HSE06 gives Sr2SnTiO6 [Fm-3m] (at 15 GPa) a calculated direct gap Eg,dir of 5.248 eV.

LDA gives zincblende SiGe a calculated direct gap Eg,dir of 1.676 eV.

HSEsol gives GeTiO4 [P312, no. 149] a calculated direct gap Eg,dir of 5.784 eV.

HSE06 gives Hg3Zn3SSe5 [P3m1, no. 156] a calculated direct gap Eg,dir of 0.500 eV.

PBEsol predicts that Pb3O4 [P42/mbc] (-2% uniaxial strain along [100]) has a calculated direct gap Eg,dir of 1.266 eV.

PBE+U predicts that AgCu3O2 [R-3m, no. 166] (remark: doubtful: it relaxed to a cell whose proportions differ from the given one's by over 8%) has a calculated direct gap Eg,dir of 0.644 eV.

PBEsol gives BCT-ZnO a calculated direct gap Eg,dir of 0.673 eV. When ZnO (wurtzite, P63mc) is measured, the band gap is 3.35 eV (300 K, direct).

HSE06@PBE predicts that TlGaSe2 [I222, no. 23] (+1% uniaxial strain along [010]) has a calculated direct gap Eg,dir of 1.088 eV.

HSE06 gives GaInN2 [P3m1, no. 156] a calculated direct gap Eg,dir of 1.408 eV. In experiments on In0.5Ga0.5N (alloy, wurtzite, P63mc), the band gap is 1.75 eV (film, 295 K, optical absorption).

PBE gives Ba3SnTi2O9 [P4/mmm, no. 123] (-0.8% uniaxial strain along [001]) a calculated direct gap Eg,dir of 1.950 eV.

HSE06@PBE gives GeSi7C8 [P3m1, no. 156] a calculated direct gap Eg,dir of 4.296 eV.

HSE06@PBE predicts that Ga4Se3S [P3m1, no. 156] (-1.5% biaxial strain in the (0001) plane) has a calculated direct gap Eg,dir of 2.071 eV.